Calculated properties

Calculations on cadmoindite (CdIn2S4) with LDA yield a computed band gap of 0.9 eV. In experiments on it, the band gap is 2.2 eV (single crystal, 0 K, electrical measurements).

Calculations on the (001) surface of TiNiGe (Pnma) (3.5 Å film) with vdW-DF-C09 yield a computed band gap of 0.0 eV.

Calculations on the (11-20) TlGaPAs surface (R3m, No. 160) (4.1 Å film) with HSE06 yield a computed band gap of 1.9 eV.

With HSE06@PBE, we obtain for Cd4Zn4Se3Te5 (Pm, No. 6) a computed band gap of 1.3 eV.

Calculations on MgLi (R-3m, No. 166) with PBEsol yield a computed band gap of 0.0 eV.

With PBE, we obtain for the (11-20) Li2Pt surface (P6/mmm, No. 191) (10.4 Å film) a computed band gap of 0.0 eV.

Calculations on InGaSSe (P-3m1) with HSEsol yield a computed band gap of 1.4 eV.

Calculations on a (11-20)-cut slab of CaMg (about 7 Å thick ({110} on the underlying cubic axes), with Li for the outermost Ca) with PBE yield a computed band gap of 0.0 eV.

Calculations on the (100) CsLaCdN2 surface (Cmc21, No. 36) (3.7 Å film) with PBE (remark: doubtful) yield a computed band gap of 1.2 eV.

Calculations on Mo2V2Se3Te5 (Pm, No. 6) with LDA yield a computed band gap of 0.0 eV.

Calculations on the (010) surface of Ta2O5 (Cmmm) (6.5 Å film) with HSE06@PBE yield a computed band gap of 3.8 eV. In experiments on bulk Ta2O5 (Amm2), the band gap is 4.0 eV (powder, diffuse reflectance).

With PBE, we obtain for the (010) surface of W2Ag (Fmmm) (6.6 Å film) a computed band gap of 0.0 eV.